First-principles data

Formula, Space group, Case, Functional, Remark, Result, measured
TiSiN₂O, "Cc, no. 9", "(010) face, 8.7 Å film", SevenNet-l3i5 (machine-learned potential), -, surface energy γ 1.45 J m-2, -
ordered In₀.₅Ga₀.₅As₀.₂₅Sb₀.₇₅, "Amm2, no. 38", -, MACE-MPA-0 (machine-learned potential), -, polycrystalline shear modulus in the Voigt-Reuss-Hill approximation 21.21 GPa; Hill-averaged Young's modulus 55.05 GPa; VRH Poisson's ratio 0.298; empirically estimated Vickers hardness 3.202 GPa; polycrystalline longitudinal elastic wave velocity vl 3.711 km s⁻¹; transverse wave speed cT in a polycrystalline solid 1.990 km s⁻¹, -
WMoSi4, P2, "Nb substituting for W (site 2 of 3), 1 in 6", PET-OMAD-S (machine-learned potential), -, energy of substitution -0.72 eV, -
ZnHfO₃, "R3c, no. 161", -, GGA-PBE, -, hole effective mass mh* harmonically averaged over directions 2.391 m₀; polycrystalline shear modulus in the Voigt-Reuss-Hill approximation 82.88 GPa; Hill-averaged Young's modulus 217.0 GPa; elastic stiffness constant C11 317.2 GPa; elastic stiffness constant C12 152.2 GPa; elastic stiffness constant C13 130.8 GPa, -
ordered Sc₀.₈In₀.₂N, "C2/m, no. 12", "nitrogen-site oxygen (ON) (next to 1 In and 5 Sc), 1 in 15", GGA-PBE, -, energy of substitution -2.77 eV, -
matlockite-type BaFCl, P4/nmm, "(100) surface, 6.6 Å film", rev-vdW-DF2, -, EA 1.63 eV, -
In, "Im3̄m, no. 229", "substitutional cadmium (CdIn), 1 in 32", GGA-PBE, doubtful: it includes the strain energy of another functional's geometry, energy of substitution -0.03 eV, -
FeS, "P4/nmm, no. 129", "two-dimensional crystal, 1 layer", PBE+D3(BJ), -, density of states within about 0.2 eV of the Fermi energy 0.497 states/eV per atom, -
ordered Sc₀.₇₅In₀.₂₅N, "Pm3̄m, no. 221", -, DFT-LDA, -, calculated largest energy gap near the Fermi level 0.255 eV; calculated highest occupied to lowest unoccupied eigenvalue gap 0.255 eV, -
TiNiAl₄, "Amm2, no. 38", -, DFT-LDA, doubtful: it includes the strain energy of another functional's geometry, formation energy per atom -0.40 eV/atom, -
half-Heusler TiNiSi, -, -, GGA-PBE, doubtful: it includes the strain energy of another functional's geometry, formation energy per atom -0.75 eV/atom, -
IrTe₂, "C2/m, no. 12", "(001) face, 8.8 Å film", GGA-PBEsol, -, work function φ 4.54 eV, "IrTe2 (P-3m1): work function = 5.3 eV (single crystal, (001) face, 298 K, photoemission secondary-electron edge)"
Ti₃Co₃GeSi₂, "P6̄2m, no. 189", -, MACE-MPA-0 (machine-learned potential), -, formation energy per atom -0.73 eV/atom, -
Fe₂As, "P4/nmm, no. 129", "(100) face, 8.9 Å film", GGA-PBE, -, density of states within about 0.2 eV of the Fermi energy 0.909 states/eV per atom; spin polarization P close to the Fermi level -28.23 %; largest on-site spin moment 2.527 μB, -
ordered In₀.₂₅Al₁.₇₅NP, "Cm, no. 8", -, PET-MAD-S 1.6 (machine-learned potential), -, polycrystalline shear modulus in the Voigt-Reuss-Hill approximation 62.91 GPa; Hill-averaged Young's modulus 161.6 GPa; VRH Poisson's ratio 0.284; empirically estimated Vickers hardness 9.499 GPa, -
ordered Ga₀.₂Al₀.₈P, "I4̄, no. 82", "neutral missing phosphorus atom (VP) (next to 4 Al), 30-atom cell, from the pure elements", GGA-PBE, -, E_form 4.28 eV, -
wurtzite GaN, P63mc, -, revPBE+D3(BJ), -, calculated minimum direct energy gap 2.089 eV, band gap = 3.4 eV (2H)
GaAl₅P₆, "P3m1, no. 156", "neutral missing aluminum atom (VAl) (site 3 of 5), 36-atom cell", r2SCAN meta-GGA, doubtful, total spin magnetic moment of the cell 2.972 μB, -
InGaSe2, P-3m1, "sheet, 3 layers", PBEsol+D3(BJ), -, hole effective mass mh* harmonically averaged over directions 1.560 m₀, -
TiAsI, "P3m1, no. 156", "two-dimensional crystal, 2 layers", DFT-LDA, -, calculated minimum direct energy gap 0.213 eV, -
SnSiGe2, I212121, -, PBE+D3, -, calculated band gap 0.19 eV, -
ordered Zr₀.₅Ti₀.₅C, "R3̄m, no. 166", "neutral oxygen at an interstitial site (Oᵢ), 28-atom cell", GGA-PBE, -, density of states within about 0.4 eV of the Fermi energy 0.187 states/eV per atom, -
Ge₅Sn, "P3m1, no. 156", "neutral missing germanium atom (VGe) (site 3 of 5), 24-atom cell", GGA-PBE, -, density of states within about 0.4 eV of the Fermi energy 0.266 states/eV per atom, -
HfTiO4, Pmn21, "(100) surface, 5.8 Å film", GGA-PBE, doubtful: it includes the strain energy of another functional's geometry, surface energy γ 0.38 J m-2, -
diamond (C), -, "(111) face, 8.2 Å film, hydrogen-capped", GGA-PBEsol, -, surface formation energy with respect to the bulk and H₂ molecules -0.922 J m-2, -
MgCd₄ZnS₆, "Pm, no. 6", -, MACE-MPA-0 (machine-learned potential), -, volume per atom 24.6 Å³/atom, -
ordered AlTe₀.₅Se₀.₅, -, "tellurium-site arsenic (AsTe) (site 3 of 3) in a sheet, 16.7% As", GGA-PBEsol, -, total spin magnetic moment of the cell 1 μB; largest on-site spin moment 0.169 μB, -
1T-SnSe₂, -, "two-dimensional crystal, 4 layers", HSEsol, -, calculated band gap 1.15 eV, "bulk SnSe2 (P-3m1): band gap = 1.2 eV (300 K, optical absorption)"
LiYCu₄, "F4̄3m, no. 216", "copper-site iron (FeCu), 1 in 16", GGA-PBEsol, -, density of states within about 0.4 eV of the Fermi energy 0.582 states/eV per atom; spin polarization P close to the Fermi level -12.43 %; total spin magnetic moment of the cell 1.952 μB; largest on-site spin moment 2.066 μB, -
SnO, Pmn21, "sheet, 2 layers", PBEsol+D3, -, ionization potential (IP) 5.12 eV, "SnO (P4/nmm): ionisation energy = 4.65 eV (film, p-type, measured in air, photoelectron spectroscopy in air)"
Cd₃Hg₃S₂Se₄, "P3m1, no. 156", "neutral missing mercury atom (VHg) (site 2 of 3), 36-atom cell, from the pure elements", DFT-LDA, doubtful: it includes the strain energy of another functional's geometry, E_form 2.53 eV, -
Ti₂MnCo, "Fm3̄m, no. 225", "neutral titanium on the manganese site (TiMn), 32-atom cell, from the pure elements", r2SCAN+rVV10, doubtful: it includes the strain energy of another functional's geometry, E_form 1.66 eV, -